First-principles data

crystal  symmetry  case  functional  remark  result  experiment
S6 Se1 Sn4 Te1  R3m  -  HSE  -  V/N 25.3 Å3/atom  -
Ga1 Hf4 O8  F-43m  -1.5% equibiaxial strain in (001)  r²SCAN  -  V/N 14.8 Å3/atom  -
Ge1 Hf2 Pt1  P2₁/m  -  SevenNet-0 (machine-learned potential)  -  K0 147 GPa  -
Sb4Te3  R-3m  -0.75% biaxial strain in the (0001) plane  r2SCAN+D3(BJ)  -  V/N 31.9 Å3/atom  unstrained Sb4Te3 (R-3m): volume = 31.50 Å³/atom (293 K, diffraction)
Cu3 Ta2 Ti2  P3m1  -  HISS  -  theoretical Eg 0.00 eV  -
strontium aluminum niobate  P4/mmm  ordering with P4/mmm symmetry, 33% of pairs unlike  vdW-DF2  doubtful: it includes the strain energy of another functional's geometry  ΔE vs. Fm-3m order 52.09 meV/atom  -
S1 Se3 Te2 Zr3  P3m1  -  MS-B86bl  -  near-Fermi-level density of states (DOS, window half-width ≈ 0.2 eV) 0.218 states/eV per atom  -
Bi1 Ga1 Mg2 O6  R3  -  MACE-MPA-0 (machine-learned potential)  -  elastic stiffness constant C44 63.94 GPa; ν (Hill average) 0.302; longitudinal sound velocity vl (polycrystalline) 6.303 km s⁻¹; transverse sound velocity vt of the polycrystalline aggregate 3.358 km s⁻¹; Debye temperature from elastic wave velocities 495.5 K  -